Calculated properties

Compound; Space group; System; Theory; Remark; Bulk modulus [GPa]; experiment
ordered Zr0.5Ti0.5NiSi; R3m, #160; -; SevenNet-0+D3(BJ) (machine-learned potential); -; 149; -
Ir3Si4; R-3m; -; MACE-MPA-0 (machine-learned potential); -; 200; -
Fe4IrIn5; P4/mmm, #123; -; SevenNet-l3i5 (machine-learned potential); doubtful: it relaxed to a cell whose proportions differ from the given one's by over 8%; 131; -
ordered SrMg0.25Zn0.75; I4_1/amd, #141; -; PET-OMAD-S (machine-learned potential); -; 26; -
LaZrNbO6; P-31c, #163; -; SevenNet-l3i5 (machine-learned potential); -; 127; -
BaCuPb2; Cmcm, #63; on the lattice of BaCuSn2; r2SCAN meta-GGA; -; 62; -
KHF2; P63/mmc; -; r2SCAN meta-GGA; -; 25; KHF2 (I4/mcm): bulk modulus = 25.1 GPa (powder)
H4MnP3NS6; R3; -; PET-OMat-S (machine-learned potential); -; 19; -
KSbF6; R-3; -; HSE06 hybrid DFT; -; 12; -
Cr7Ge; Pm-3, #200; -; r2SCAN meta-GGA; -; 258; -
Au2CdGeS3Se; Cm; -; PET-OMat-S (machine-learned potential); doubtful: the cell is unstable against strain in DFT; 23; -
In4Al2SbAs5; P3m1, #156; -; DFT (PBEsol); -; 57; -